DFT results

compound & space group & case & functional & remark & result & experiment \\
\hline
Hg4S3Te & Pmn21 & - & r2SCAN & - & mean atomic volume 28.2 Å³ per atom & - \\
WPd4 & R-3m & - & r²SCAN+SOC & - & electronic density of states near the Fermi level (within about 0.2 eV) 1.121 states/eV per atom & - \\
BePd2 & I4/mmm & - & HSE06 & - & electronic density of states near the Fermi level (within about 0.2 eV) 0.230 states/eV per atom; mean magnitude of the group velocity on the Fermi surface 10.85 10⁵ m/s & - \\
In2Ga3Sb5 & R3m & - & r2SCAN & - & mean atomic volume 31.4 Å³ per atom & - \\
Sr2ZnO3 & Immm & - & DSH & - & calculated band gap 5.04 eV & - \\
CaGa2SiN4 & I-42m & - & PBEsol & - & second-order elastic constant C13 140.8 GPa; second-order elastic constant C33 133.3 GPa; second-order elastic constant C44 124.0 GPa; ν_VRH 0.302; polycrystalline longitudinal sound velocity 7.216 km s⁻¹; polycrystalline shear wave velocity 3.844 km s⁻¹ & - \\
SrCaNBr & R-3m & - & PBEsol & - & effective mass of electrons 0.54 m_0 & - \\
CdZn3S3Se & R3m & - & PBEsol & doubtful & ε_s 9.7 & - \\
PSeBr & R3m & - & DD-r²SCANH & - & calculated lowest direct band-gap energy E_dir 1.362 eV & - \\
SrCaSc2P2O2 & Pm & - & SG4 & doubtful & effective mass of electrons 0.95 m_0 & - \\
AgInTe2 & I-42m & (110) biaxial strain, ε = -0.5% & r2SCAN & - & mean atomic volume 34.8 Å³ per atom & unstrained AgInTe2 (I-42d): volume = 33.02 Å³/atom (diffraction) \\
Sb2O3 & P21/c & (010) biaxial strain, ε = -2.4% & HSE06+D3(BJ) & - & calculated lowest direct band-gap energy E_dir 3.504 eV; strain energy 6.067 meV per atom; direction-averaged in-plane stress σ_ip (positive for tension) -2.462 GPa & Sb2O3 (Pccn): optical gap = 3.32 eV (taking the transition as direct, at an unstated temperature, by diffuse reflectance, on a powder) \\